Mn2GeBr6 in No. 162; PBEsol+DMFT; maximum PM-phase persistent d-shell moment: 4.869 μ_B; largest unscreened (instantaneous) d-shell local moment: 4.881 μ_B
Ag2Cu2TiS4 in I-42m; PBEsol (remark: without LO-TO splitting); maximum zone-center phonon frequency (no LO-TO splitting): 430 cm^-1
BaLuCuFeO5 in No. 99; LDA (remark: not the ground state); V/N: 11.7 Å³/atom [measured: volume = 12.58 Å³/atom (diffraction)]
Ti6GeSb in No. 200; LDA; heat of formation: -0.47 eV atom⁻¹
VPt3Zn2 in No. 123; SevenNet-l3i5 (machine-learned potential); heat of formation: -0.58 eV atom⁻¹
TaSSe, nanosheet, +2% uniaxial strain along the shortest lattice vector; r²SCAN (remark: doubtful); work function Φ: 5.87 eV
W2Cu5Pt7Ni2 in No. 121; PBEsol; theoretical energy band gap: 0.00 eV
AuAlS2 in No. 122; PET-OMat-S (machine-learned potential); V/N: 21.3 Å³/atom
SrAu2Ga2 in Fddd; HSE06; density of electronic states g(E) within roughly 0.2 eV on either side of the Fermi level: 0.405 states/eV per atom
TiNb3Co7Cu in No. 160, -3% [11-20] uniaxial strain; PBEsol; V/N: 12.1 Å³/atom
Zr3TaPt4Pd8 in I4/mmm; GAM; density of electronic states g(E) within roughly 0.4 eV on either side of the Fermi level: 0.924 states/eV per atom
C4H12Cl2PtS2 in No. 14, at p = 0.5 GPa; HSE06+D3; V/N: 11.2 Å³/atom
Ge3SnHf2O9 in No. 123, at p = 1.5 GPa; PBEsol; V/N: 13.1 Å³/atom
Au2InAsSe4 in No. 82; PET-OMat-S (machine-learned potential) (remark: without LO-TO splitting); maximum zone-center phonon frequency (no LO-TO splitting): 180 cm^-1
CdCoOS in No. 129; r²SCAN; net magnetization: 0.65 μB/atom
SnGeSSe3 in No. 11, ε_biax = +4.5% in the (100) plane, all other strains zero; r2SCAN+D3(BJ); E_strained − E_unstrained: 42.95 meV per atom; mean in-plane stress σ∥ (positive = tensile): 5.860 GPa
SrSc4Ga5 in P4/mmm; PET-OMAD-S (machine-learned potential); G_VRH: 27.65 GPa; Young's modulus E in the Hill approximation: 72.91 GPa; C11: 74.49 GPa; C12: 64.84 GPa; C13: 58.17 GPa; C33: 92.10 GPa
ZrTiSn2Se2 in No. 99, at p = 3 GPa; MACE-MPA-0 (machine-learned potential); V/N: 21.0 Å³/atom
CaFeOTe in P21/m; B3PW91; net magnetization: 0.00 μB/atom
B2 UAs; mTASK; density of electronic states g(E) within roughly 0.2 eV on either side of the Fermi level: 0.669 states/eV per atom; mean magnitude of the group velocity on the Fermi surface: 1.672 10⁵ m/s; spin polarization near EF: 95.93 %; max. atomic spin moment ms: 2.826 μ_B [measured: UAs (rock-salt, Fm-3m): ordered moment = 1.93 μB (for U, antiferromagnetic phase between 66 and 128 K, neutron diffraction)]
BaSr2MgSb2O in No. 107; TASK; theoretical energy band gap: 2.19 eV
C2I4O2Pt2 in No. 15, (010) biaxial strain, ε = +0.8%; rVV10; theoretical energy band gap: 1.38 eV
In6GaBi in P4/mmm, -3% biaxial strain in the (100) plane; PBEsol; V/N: 25.4 Å³/atom
UNi2P2 in No. 139, uniaxial [110] strain of +2.25%, laterally clamped; HSE06; net magnetization: 0.50 μB/atom
Y4PtTe3 in Cmmm; SevenNet-l3i5 (machine-learned potential) (remark: without LO-TO splitting); maximum zone-center phonon frequency (no LO-TO splitting): 165 cm^-1
MoAgPt in No. 65; r²SCAN; mass density: 13.95 g/cm³; mean nearest-neighbour distance: 2.755 Å; unit-cell parameter a: 3.941 Å; unit cell dimension b: 12.32 Å; lattice constant c: 3.910 Å; mean Ag-site bond distance (CN = 12): 2.835 Å
α-PbO2-type GeO2; PBEsol+D3(BJ); V/N: 9.2 Å³/atom [measured: GeO2 (P42/mnm): volume = 9.26 Å³/atom (diffraction)]
Ca2CdO3 in No. 164; PBEsol; Debye temperature ΘD from the average sound velocity: 497.3 K
HfZrAg in No. 123; PET-MAD-S 1.6 (machine-learned potential); V/N: 20.9 Å³/atom
MnCo3Te2Se2 in No. 35; r²SCAN (remark: doubtful); lowest ω_opt(Γ) (< 0 if imaginary): -70.91 cm^-1
RbK2P in No. 221; SevenNet-l3i5 (machine-learned potential); bulk elastic modulus: 9 GPa
MnNi5 in No. 189; LDA; net magnetization: 0.90 μB/atom